First-principles data

formula & symmetry & system & method & remark & result & observed \\
\hline
CrN & No. 187 & on the lattice of MoN & DFT-PBE & - & electronic density of states near the Fermi level (within about 0.2 eV) 0.953 states/eV per atom; average electron speed at the Fermi level 2.289 10⁵ m/s; spin polarization around the Fermi energy 40.76 %; largest single-site spin moment (m_max) 0.808 μ_B & unstrained CrN (NaCl type): ordered moment = 2.4 μB (for Cr, low temperature, neutron diffraction) \\
ordered Mg0.5Cd0.5CuO2 & No. 6 & - & DFT-PBEsol & doubtful: the cell may not be fully relaxed & electronic density of states near the Fermi level (within about 0.2 eV) 0.644 states/eV per atom; spin polarization around the Fermi energy -11.13 %; largest single-site spin moment (m_max) 0.472 μ_B & - \\
SnZr2CGe2 & No. 119 & - & DFT-r2SCAN & - & electronic density of states near the Fermi level (within about 0.2 eV) 0.386 states/eV per atom & - \\
ordered NiGa0.5Al0.5 & No. 123 & -1% biaxial strain in the (110) plane & DFT-PBE & - & electronic density of states near the Fermi level (within about 0.2 eV) 0.424 states/eV per atom; average electron speed at the Fermi level 6.911 10⁵ m/s; energy relative to the unstrained structure 1.094 meV atom⁻¹; ⟨σ_∥⟩ (tension positive) -1.328 GPa & - \\
TiSnTe4 & No. 10 & -2% uniaxial strain along [010] & LDA (VWN) & - & electronic density of states near the Fermi level (within about 0.2 eV) 0.578 states/eV per atom & - \\
FeB-type TiSi & No. 62 & at 4 GPa & LDA (VWN) & - & electronic density of states near the Fermi level (within about 0.2 eV) 0.307 states/eV per atom & - \\
orthorhombic NiGe & Pnma & +3% biaxial strain in the (001) plane, other dimensions held & RPBE+SOC & - & electronic density of states near the Fermi level (within about 0.2 eV) 0.306 states/eV per atom & - \\
Cr2CoGa & No. 225 & - & WC & - & electronic density of states near the Fermi level (within about 0.2 eV) 1.160 states/eV per atom; average electron speed at the Fermi level 1.860 10⁵ m/s; spin polarization around the Fermi energy 50.95 %; largest single-site spin moment (m_max) 2.128 μ_B & - \\
SnWS2Se2 & No. 156 & - & DFT-PBE & - & electronic density of states near the Fermi level (within about 0.2 eV) 0.245 states/eV per atom & - \\
KNi2PBr & No. 107 & - & DFT-PBE & - & electronic density of states near the Fermi level (within about 0.2 eV) 0.711 states/eV per atom & - \\
WTa & No. 65 & - & DFT-r2SCAN & - & electronic density of states near the Fermi level (within about 0.2 eV) 0.718 states/eV per atom; average electron speed at the Fermi level 6.609 10⁵ m/s; Hill shear modulus 73.01 GPa; aggregate Young's modulus Y (VRH) 200.4 GPa; isotropic Poisson ratio (VRH) 0.373; longitudinal sound velocity v_l (polycrystalline) 4.455 km/s & - \\
CaLi2Si2 & No. 139 & at 6 GPa & PW91 & - & electronic density of states near the Fermi level (within about 0.2 eV) 0.280 states/eV per atom & - \\
IrCoAl2 & No. 225 & - & DFT-PBEsol & - & electronic density of states near the Fermi level (within about 0.2 eV) 0.391 states/eV per atom; average electron speed at the Fermi level 3.496 10⁵ m/s & - \\
NbWMoSi6 & Fmm2 & +1.6% biaxial strain in the (001) plane & DFT-PBEsol & - & electronic density of states near the Fermi level (within about 0.2 eV) 0.302 states/eV per atom; energy relative to the unstrained structure 11.10 meV atom⁻¹; ⟨σ_∥⟩ (tension positive) 7.936 GPa & - \\
MnCoPdNi & No. 47 & +0.5% biaxial strain in the (001) plane & DFT (LDA) & - & electronic density of states near the Fermi level (within about 0.2 eV) 1.412 states/eV per atom; spin polarization around the Fermi energy -2.80 %; largest single-site spin moment (m_max) 2.923 μ_B & - \\
NiFe & P-6m2 & +3% shear strain between [1-100] and [0001] & optB88-vdW & - & electronic density of states near the Fermi level (within about 0.2 eV) 0.955 states/eV per atom; average electron speed at the Fermi level 3.088 10⁵ m/s; spin polarization around the Fermi energy -52.50 %; largest single-site spin moment (m_max) 2.431 μ_B; energy relative to the unstrained structure 1.995 meV atom⁻¹; shear component of the stress tensor 1.907 GPa & unstrained NiFe (alloy, Fm-3m): ordered moment = 2.6 μB (for Fe, neutron diffuse scattering) \\